PBEsol run on TaAgO3 in R-3c, rhombohedral (remark: doubtful: two programs disagree under PBEsol) finished: lowest optical phonon at the zone centre (negative if imaginary) = 38.20 cm⁻¹
HSE06 run on La2Co2NiPtAs4 in C222 finished: magnetic moment = 0.37 μB per atom
HSE06 run on GaCu5Zr in P4/mmm, tetragonal (remark: doubtful: it relaxed to a cell whose proportions differ from the given one's by over 8%) finished: volume = 14.9 Å³ per atom
PBEsol run on AgLuS2 in C2, monoclinic finished: transverse speed of sound in a polycrystal = 1.981 km/s, elastic Debye temperature = 242.4 K
PBEsol on HSE06 bands + SOC run on Zn2SeTe in R3m, +2% biaxial strain in the (0001) plane finished: electron mobility at 300 K (mean over directions) = 672.1 cm²/(V s), electron mobility at 300 K (in the strained plane, on average) = 652.1 cm²/(V s), electron mobility at 300 K (normal to the strained plane) = 712.2 cm²/(V s), hole mobility at 300 K (mean over directions) = 135.8 cm²/(V s), hole mobility at 300 K (in the strained plane, on average) = 181.9 cm²/(V s), hole mobility at 300 K (normal to the strained plane) = 43.71 cm²/(V s)
HSE06@PBE run on MgGeN2 in R-3m finished: calculated band gap = 3.61 eV; vs measured: MgGeN2 (Pna21): band gap = 4.28 eV (film, optical transmittance)
PBEsol run on Bi2CaSO3 in Cm, monoclinic finished: transverse speed of sound in a polycrystal = 1.605 km/s, elastic Debye temperature = 194.0 K
rev-vdW-DF2 run on W4C3 in I4/mmm finished: density of states within about 0.2 eV of the Fermi level = 0.397 states/eV per atom